NbTl₃Br₂F₆ (P-3m1, no. 164)
functional: r²SCAN
computed min. direct gap: 2.28 eV
computed energy gap including spin-orbit interaction: 2.05 eV

Li3NdSb2 (P-3m1)
functional: HSE
remark: 4f levels left out
computed min. direct gap: 1.12 eV

TiNa₂CsCl₆ (P1, no. 1)
functional: HSE
computed min. direct gap: 2.79 eV

UFr₄S₅ (I4, no. 79)
functional: HSE
computed min. direct gap: 2.27 eV
computed energy gap including spin-orbit interaction: 1.82 eV
computed minimum vertical band gap in the presence of SOC: 1.88 eV

TaRb₂Br₆ (Fm-3m, no. 225)
functional: HSE
computed min. direct gap: 1.38 eV

C₁₂H₁₄N₄O₆ (P-1, no. 2)
functional: HSE
computed min. direct gap: 3.76 eV
computed energy gap including spin-orbit interaction: 3.63 eV

Fe₂KS₃ (Cmcm, no. 63)
functional: HSE
computed min. direct gap: 2.49 eV

FeCl3 (P312)
functional: HSE
computed min. direct gap: 2.94 eV

Lu2O3 (Ia-3)
functional: HSE
computed min. direct gap: 5.36 eV
computed energy gap including spin-orbit interaction: 5.32 eV
computed minimum vertical band gap in the presence of SOC: 5.32 eV
observed: band gap 5.5 eV (optical edge)

Ba2YInTe5 (Cmc21)
functional: HSE
computed min. direct gap: 1.40 eV
computed energy gap including spin-orbit interaction: 1.14 eV
computed minimum vertical band gap in the presence of SOC: 1.14 eV
observed: band gap 1.36 eV (powder, diffuse reflectance)

CsRbAg2HfSe4 (P2)
functional: HSE
computed min. direct gap: 3.13 eV
computed energy gap including spin-orbit interaction: 2.66 eV
computed minimum vertical band gap in the presence of SOC: 3.11 eV

Mn₂Cs₃Br₂Cl₅ (I4/mmm, no. 139)
functional: HSE
computed min. direct gap: 5.34 eV